Task: estimate the DFT-PBEsol result for TaWIrNi5 (Amm2) (remark: without LO-TO splitting).
Answer: ω_max(Γ) 273 cm-1

Task: estimate the DFT (LDA) result for ZrTiSe6 (P-1) (on the lattice of ZrTiTe6).
Answer: computed minimum vertical band gap 0.702 eV

Task: estimate the SG4 result for C12H4N2Te2 (P-1, triclinic).
Answer: computed VBM–CBM gap 0.56 eV

Q: What does SG4 give for K2NiF4-type Rb2ZnF4 (I4/mmm)?
A: The computed minimum vertical band gap is 5.500 eV.

Task: estimate the DFT-HSE06 result for Ta (Im-3m) (+1% biaxial strain in the (111) plane).
Answer: mean atomic volume 18.2 Å³ per atom
In experiments on unstrained Ta (Im-3m), the volume is 18.01 Å³/atom (diffraction).

Q: What does vdW-DF-C09 give for SnNiCu2 (P4/nmm, tetragonal) (at the lattice parameters of Ag2NiSn)?
A: The density of states within about 0.2 eV of the Fermi energy is 0.554 states/eV per atom.

Task: estimate the DFT-r2SCAN result for AgCuCo (I4mm, tetragonal) (under 8 GPa).
Answer: mean atomic volume 12.7 Å³ per atom

Q: What does DFT-PBEsol give for SrPb2SnTe3S (Pm) (+1% uniaxial strain along [100]) (remark: doubtful)?
A: The electron effective mass is 0.21 m₀.

Q: What does DFT-r2SCAN give for BiAu4In2Sb (Amm2, orthorhombic) ([010] axis strained uniaxially by +1.6%)?
A: The cell length a is 16.54 Å, the cell length b is 4.028 Å, the lattice parameter c is 10.79 Å, the crystal density is 12.45 g cm⁻³, the mean distance to the closest neighbouring atom is 2.831 Å and the shortest center-to-vertex distance in the In coordination polyhedron is 2.845 Å.

Task: estimate the GW (G0W0@r2SCAN) result for In2Al3N5 (C2/m) (+2% biaxial strain in the (001) plane, other dimensions held).
Answer: computed minimum vertical band gap 3.079 eV

Task: estimate the MACE-MPA-0 (machine-learned potential) result for In2PtIrMg4 (P-6m2, hexagonal).
Answer: ΔEf -0.44 eV per atom

Q: What does WC give for Ti2MoC (Cmcm, orthorhombic)?
A: The density of states within about 0.2 eV of the Fermi energy is 0.687 states/eV per atom.

Q: What does rVV10 give for CBrAs (R3m, rhombohedral) (-1.5% isotropic strain within the (0001) plane)?
A: The mean atomic volume is 27.6 Å³ per atom.

Q: What does r2SCAN+rVV10 give for PtIrGeSi (Pm) (-0.75% biaxial strain in the (010) plane)?
A: The density of states within about 0.2 eV of the Fermi energy is 0.135 states/eV per atom.

Task: estimate the DFT-HSE06 result for MoTa8 (I4/mmm, tetragonal).
Answer: density of states within about 0.2 eV of the Fermi energy 0.943 states/eV per atom

Task: estimate the DFT-HSE06 result for TlAgNa2F6 (R3, rhombohedral) ((11-20) biaxial strain, ε∥ = -3%, ε⊥ = 0).
Answer: mean distance to the closest neighbouring atom 2.191 Å, shortest center-to-vertex distance in the Na coordination polyhedron 2.206 Å and largest Na–ligand distance in the first coordination shell 2.356 Å

Task: estimate the DFT-r2SCAN result for Pb5Mg2S5Se2 (Cm, monoclinic) ([010] axis strained uniaxially by -3%).
Answer: largest Se–ligand distance in the first coordination shell 3.243 Å and average strain perpendicular to the loading direction 0.899 %

Task: estimate the ωB97X result for TlBiSTe (R3m).
Answer: computed VBM–CBM gap 4.44 eV

Task: estimate the PBEsol+DMFT result for Cr2V3C2N3 (R3m, rhombohedral).
Answer: maximum long-time d-shell magnetic moment in the paramagnetic phase 2.366 Bohr magnetons and max. instantaneous d moment 2.744 Bohr magnetons

Q: What does BEEF-vdW give for Y5Ge2O12 (C2/m, monoclinic)?
A: The ΔEf is -2.97 eV per atom.

Task: estimate the DFT-HSE06 result for Al4Cu2Ir (Cmmm, orthorhombic).
Answer: bulk modulus K 143 GPa

Q: What does vdW-DF3-opt1 give for Rb2NbSeCl5 (I4mm)?
A: The ΔEf is -1.72 eV per atom.

Task: estimate the SCAN result for hcp Cu (P63/mmc) (+4.5% biaxial strain in the (0001) plane).
Answer: density of states within about 0.2 eV of the Fermi energy 0.306 states/eV per atom and average Fermi velocity 9.994 10⁵ m/s

Q: What does SevenNet-0 (machine-learned potential) give for Pb5Ge3O8 (I4mm, tetragonal)?
A: The mean atomic volume is 18.9 Å³ per atom.